Simulation summary

Formula, Symmetry, System, Functional, V/N [Å3/atom], measured
TaNbMoP3, #8, -, PBEsol, 15, -
WPt3, #139, at 5 GPa, MACE-MPA-0 (machine-learned potential), 15, -
hexagonal GaP, -, -0.8% uniaxial strain along [11-20], GFN1-xTB (tight binding), 22, unstrained GaP (F-43m): volume 20.24 Å³/atom (diffraction)
ordered CdS0.5Se0.5, #141, at 2 GPa, PBEsol, 20, -
NiSnGe, F-43m, -, LDA, 17, -
AuAs, #164, -, PBEsol, 21, -
KYO2, #194, -, TM, 16, -
Mg2ZnO3, #12, -, HSE06, 9, -
LaNi2SbC, #63, -, vdW-DF2, 19, -
Ti3Mo2Cu, P4/mmm, -, optB88-vdW, 15, -
ScHfMo4, #216, -, SCAN, 18, -
ordered HgSe0.8Te0.2, #160, +2.4% uniaxial strain along [0001], SevenNet-0 (machine-learned potential), 32, -